Computed values

- tetragonal CsAgO (space group I4/mmm), (001) biaxial strain, ε = -2%: DFT-PBE lattice constant a 10.21 Å, lattice constant c 6.389 Å, density 5.122 g/cm³, mean distance to the nearest neighbour 2.365 Å, shortest distance from O to its first shell of neighbours 2.064 Å, longest distance from O to its first shell of neighbours 2.064 Å; vs lab value: unstrained CsAgO (I4/mmm): a = 10.243, c = 6.168 Å; unstrained CsAgO (KAgO type, I-4): density = 5.26 g/cm³ (X-ray density)
- GeS, atomically thin sheet, at the lattice parameters of GeSe: optB88-vdW ionization energy 5.45 eV
- trigonal HfSiCSn (space group P3m1): MACE-MPA-0 (machine-learned potential) volume 18.1 Å³ per atom
- W2Mo2S3Se5 (space group Pm), +2.4% biaxial strain in the (001) plane: PBE+D3(BJ) (remark: doubtful) electron effective mass 0.58 electron masses
- Al4TeSe2S (space group R3m): PET-OMat-S+D3(BJ) (machine-learned potential) volume 25.0 Å³ per atom
- HfPdSe4 (space group P2/m): vdW-DF formation energy -0.76 eV per atom
- rhombohedral MgAl (space group R-3m), -1% uniaxial strain parallel to [1-100]: MEAM (force field) volume 19.8 Å³ per atom
- Ru (space group Fm-3m): DFT-PBE bulk modulus 306 GPa; vs lab value: Ru (P63/mmc): bulk modulus = 320.8 GPa (298 K, isothermal)